| formula | symmetry | case | method | theoretical widest gap near the Fermi level [eV] | theoretical gap between filled and empty levels [eV] | lab value |
|---|---|---|---|---|---|---|
| MgCdZnO3 | P3m1 | neutral Cd-on-Mg antisite, 24-atom cell | PBE+D3 | 0.264 | 0.264 | - |
| t-Te | - | - | r2SCAN+D3(BJ) | 0.440 | 0.440 | band gap 0.33 eV |
| Cd1 S1 Se1 Te2 Zn3 | Cm | Cl_S, 1 in 4 | DFT-r2SCAN | 1.267 | 0.000 | - |
| InAlSb2 | P-4m2 | neutral Sb-on-Al antisite, 32-atom cell | HSE06@PBE | 0.426 | 0.426 | - |